DFT results

Cs2MoOCl5 (I4mm), F replacing O, 1 out of 4
functional: r²SCAN+D3(BJ)-ATM
calculated widest gap near the Fermi level: 1.039 eV
calculated gap between filled and empty levels: 0.000 eV

SrBi2HfO6 (R3), neutral O interstitial, 30-atom cell
functional: PBEsol
calculated widest gap near the Fermi level: 2.600 eV
calculated gap between filled and empty levels: 2.600 eV

Sr3MoO6 (R-3), Sc replacing Sr, 1 out of 12
functional: HSE06
calculated widest gap near the Fermi level: 2.308 eV
calculated gap between filled and empty levels: 1.605 eV
net spin moment of the cell: 1 μB
largest spin moment on one atom: 0.566 μB

NaHCN2 (Pbcm), neutral O interstitial, simulation box of 40 atoms
functional: LDA
calculated widest gap near the Fermi level: 3.079 eV
calculated gap between filled and empty levels: 3.079 eV

Cd4S3Te (Cm), Cl substituting for Te, 1 in 4
functional: HSE06
calculated widest gap near the Fermi level: 0.967 eV
calculated gap between filled and empty levels: 0.000 eV

MgZnSeTe (R3m), Br replacing Se, 1 out of 16
functional: HSE06
calculated widest gap near the Fermi level: 2.344 eV
calculated gap between filled and empty levels: 0.000 eV

HgZn3Te4 (Pm), neutral Zn vacancy (site 2 of 3), simulation box of 32 atoms
functional: HSE06
calculated widest gap near the Fermi level: 1.397 eV
calculated gap between filled and empty levels: 0.000 eV

AgCuAl2Te4 (I-42m), Ge replacing Al, 1 out of 8
functional: HSE06
calculated widest gap near the Fermi level: 0.218 eV
calculated gap between filled and empty levels: 0.000 eV

InAlN2 (Pmm2), Cd replacing In (site 1 of 2), 1 out of 12
functional: DD-RSH-CAM
remark: doubtful
calculated widest gap near the Fermi level: 0.965 eV
experimental value: Al0.5In0.5N (alloy, wurtzite, P63mc): optical gap = 2.56 eV (film, sputtered on sapphire, degenerate n-type 10^20-10^21 cm-3, Burstein-Moss shifted)

In2Ga5P2As5 (Imm2)
functional: HSE06
calculated widest gap near the Fermi level: 1.196 eV
calculated gap between filled and empty levels: 1.196 eV

TlSe-type KInS2 (I4/mcm), Si substituting for In, 1 in 8
functional: HSE06
calculated widest gap near the Fermi level: 3.046 eV
calculated gap between filled and empty levels: 0.000 eV

cadmium pyroborate (P-1), Zn replacing Cd (site 2 of 2), 1 out of 8
functional: r²SCAN+D4
calculated widest gap near the Fermi level: 3.239 eV
calculated gap between filled and empty levels: 3.239 eV

Cd2GeSe4 (I-4), neutral antisite Cd on the Ge sublattice, simulation box of 35 atoms
functional: PBEsol
remark: doubtful: the moment doesn't fit the electron count, so bands are partly filled on this k-mesh
calculated widest gap near the Fermi level: 0.732 eV
calculated gap between filled and empty levels: 0.000 eV

MgCdZn4O6 (Pm), In replacing Mg, 1 out of 4
functional: PBEsol
calculated widest gap near the Fermi level: 0.317 eV
calculated gap between filled and empty levels: 0.000 eV

B8 barium oxide
functional: HSE06+SOC
calculated widest gap near the Fermi level: 3.888 eV
calculated gap between filled and empty levels: 3.888 eV
experimental value: BaO (Fm-3m): band gap = 4.2 eV (single crystal)

Na4FeO3 (Cc), neutral H interstitial, simulation box of 48 atoms
functional: DD-RSH-CAM
remark: doubtful
calculated widest gap near the Fermi level: 1.180 eV

stannite Cu2ZnGeS4 (I-42m), P substituting for Cu, 1 in 10
functional: evGW@r²SCAN
calculated widest gap near the Fermi level: 1.427 eV
calculated gap between filled and empty levels: 1.427 eV
experimental value: undoped Cu2ZnGeS4 (stannite, I-42m): band gap = 2.25 eV (300 K, direct)

CaBiO2I (I4mm), In replacing Ca, 1 out of 5
functional: HSE06
calculated widest gap near the Fermi level: 1.603 eV
calculated gap between filled and empty levels: 0.770 eV
net spin moment of the cell: 1 μB
largest spin moment on one atom: 0.202 μB

SrH4O2I2 (C2/m), Se replacing I, 1 out of 6
functional: HSE06
calculated widest gap near the Fermi level: 2.906 eV
calculated gap between filled and empty levels: 1.879 eV
net spin moment of the cell: 1 μB
largest spin moment on one atom: 0.634 μB

Mg3Zn4O7 (C2), neutral O interstitial, simulation box of 28 atoms
functional: HSE06
calculated widest gap near the Fermi level: 3.649 eV
calculated gap between filled and empty levels: 3.649 eV

GaBiTe2 (R-3m), S replacing Te, 1 out of 14
functional: MGGAC
remark: doubtful: the result may owe much to the strain of another method's geometry
calculated widest gap near the Fermi level: 0.748 eV
calculated gap between filled and empty levels: 0.748 eV

CdFe2O4 (I41/amd)
functional: HSE06
calculated widest gap near the Fermi level: 3.040 eV
calculated gap between filled and empty levels: 3.040 eV
largest spin moment on one atom: 4.185 μB
experimental value: CdFe2O4 (Fd-3m): band gap = 2.3 eV (n-type electrode)

Zn4S2SeTe (P-4m2)
functional: HSE06
calculated widest gap near the Fermi level: 1.992 eV
calculated gap between filled and empty levels: 1.992 eV

Fr4IrO4 (C2/m), neutral Ir vacancy, simulation box of 36 atoms
functional: HSE06
remark: not the ground state; doubtful
calculated widest gap near the Fermi level: 0.622 eV

SnGeSi10 (P3m1)
functional: HSE06
calculated widest gap near the Fermi level: 0.457 eV
calculated gap between filled and empty levels: 0.457 eV

Na2SrSnI6 (R3), Cl substituting for I (site 1 of 2), 1 in 18
functional: HISS
calculated widest gap near the Fermi level: 3.946 eV
calculated gap between filled and empty levels: 3.946 eV

α-molybdenum trioxide (Pnma), Ge replacing O (site 1 of 3), 4.17% Ge-doped
functional: LDA
remark: doubtful
calculated widest gap near the Fermi level: 1.047 eV
experimental value: undoped MoO3 (orthorhombic alpha-MoO3, Pnma): band gap = 3.2 eV

ScCu4In3O8 (P2/m), neutral antisite Sc on the Cu sublattice (site 2 of 2), simulation box of 32 atoms
functional: HSE06
calculated widest gap near the Fermi level: 1.666 eV
calculated gap between filled and empty levels: 0.462 eV

AgAsO3 (R-3), neutral antisite Ag on the As sublattice, simulation box of 30 atoms
functional: r²SCANh
calculated widest gap near the Fermi level: 1.289 eV
calculated gap between filled and empty levels: 1.289 eV

HZn2BO4 (P21), neutral O vacancy (site 4 of 4), simulation box of 32 atoms
functional: HSE06
calculated widest gap near the Fermi level: 4.420 eV
calculated gap between filled and empty levels: 4.420 eV
experimental value: undoped HZn2BO4 (P21): band gap = 5.33 eV (powder, 295 K, diffuse reflectance)

SnGeSe2 (P3m1), neutral Ge-on-Sn antisite (site 2 of 3), 36-atom cell
functional: AM05
calculated widest gap near the Fermi level: 0.307 eV
calculated gap between filled and empty levels: 0.307 eV

Sb2Se2Te (R3m), Ge replacing Sb (next to 6 Se), 1 out of 14
functional: rVV10
calculated widest gap near the Fermi level: 0.366 eV
calculated gap between filled and empty levels: 0.000 eV